First-principles data

Crystal, Symmetry, System, experimental value, Method, Remark, Highest phonon wavenumber at q = 0 (without LO–TO splitting) [1/cm]
Ca1 O6 Sb2 Sn1, "R3, rhombohedral", -, -, r²SCAN, without LO-TO splitting, 717
K2 Sn1 Sr1 Te4, "I-42m, tetragonal", +0.75% uniaxial strain along [100], -, r²SCAN, without LO-TO splitting, 179
ordered Hf0.75Ti0.25O2, "P-43m, cubic", -, -, GGA-PBEsol, without LO-TO splitting, 733
ZnSnP2, P-4m2, at 4 GPa, -, GGA-PBEsol, without LO-TO splitting, 351
MgCdSi2P4, I-4, "+2.4% biaxial strain in the (001) plane, other dimensions held", -, PET-MAD-S 1.6 (machine-learned potential), without LO-TO splitting, 439
ordered LaAl0.25Ga0.75, "Cm, monoclinic", -, -, GGA-PBEsol, without LO-TO splitting, 287
Br6 In2 K1 Lu1, "R3, rhombohedral", -, -, HSE, without LO-TO splitting, 161
GeO, Imm2, -, -, rVV10, without LO-TO splitting, 569
Cd1 Pb3 Se4, "C2/m, monoclinic", -1.5% biaxial strain in the (010) plane, -, r²SCAN, without LO-TO splitting, 157
Cu3Au-type NbIr3, -, -, -, SevenNet-l3i5 (machine-learned potential), without LO-TO splitting, 178
MgO, Fm-3m, -, "highest zone-centre phonon 396 cm⁻¹ (rocksalt, single crystal, 300 K, infrared spectroscopic ellipsometry)", r2SCAN+D3(BJ), without LO-TO splitting, 413
zirconium disulphide (ZrS2), "R-3m, rhombohedral", -, "ZrS2 (1T trigonal (phase I), P-3m1): highest zone-centre phonon 332.7 cm⁻¹ (powder, Raman scattering)", rVV10, without LO-TO splitting, 311
Ag1 Cu1 Sn1, "R-3m, rhombohedral", -, -, PET-MAD-S 1.6 (machine-learned potential), without LO-TO splitting, 195
K2YInO4, P2/m, -, -, r²SCAN, without LO-TO splitting, 512
Cs1 N2 Ta1, "Fd-3m, cubic", on the lattice of CsVN2, -, PET-OMat-S (machine-learned potential), without LO-TO splitting, 1422
Gd3ScO, Pm-3m, +2.4% biaxial strain in the (001) plane, -, MACE-MPA-0 (machine-learned potential), not the ground state; without LO-TO splitting, 332
Ba1 Br6 Ni1 Zn1, "P312, trigonal", -, -, GGA-PBEsol, without LO-TO splitting, 190
C2 Co4 Cu1 Fe1 Sc2, "I4/mmm, tetragonal", at 8 GPa, -, HSE, without LO-TO splitting, 774
Al1 Ba1 Cu2, "R-3m, rhombohedral", +2.25% uniaxial strain along [0001], -, GGA-PBEsol, without LO-TO splitting, 325
ordered Mg0.75Cd0.25O, "P-43m, cubic", -, -, SevenNet-0 (machine-learned potential), without LO-TO splitting, 505
CaPtSiGe2, I4mm, -, -, GGA-PBEsol, without LO-TO splitting, 380
S2 Se1 Te1 Ti2, "P3m1, trigonal", -, -, rVV10, without LO-TO splitting, 342
Al6 As4 B1 Sb3, "C2/m, monoclinic", -, -, GGA-PBEsol, without LO-TO splitting, 281
actinium sesquioxide (Ac2O3), "P-3m1, trigonal", at 8 GPa, -, HSE, without LO-TO splitting, 448
Al1 Ni1 Ru1 Ti1, "F-43m, cubic", -, -, GGA-PBEsol, without LO-TO splitting, 327
Cd7 S5 Te2, "R3m, rhombohedral", -, -, Stillinger-Weber (force field), without LO-TO splitting, 368
Bi1 Ga1 O4, "Cmmm, orthorhombic", -, -, r²SCAN, without LO-TO splitting, 704
As2 Ba1 Cd1 Sr1, "Cmc2_1, orthorhombic", -, -, HSE, without LO-TO splitting, 175
Al5 Cu1 Ru4, "P-6m2, hexagonal", -, -, GGA-PBEsol, without LO-TO splitting, 405
RbMg4Sb3, P4/mmm, at 2 GPa, -, vdW-DF2, without LO-TO splitting, 273
LaPdTe, P-6m2, -, -, r²SCAN, without LO-TO splitting, 182
Ge1 S1 Se1 Sn1, "Cm, monoclinic", -, -, MACE-MPA-0 (machine-learned potential), without LO-TO splitting, 252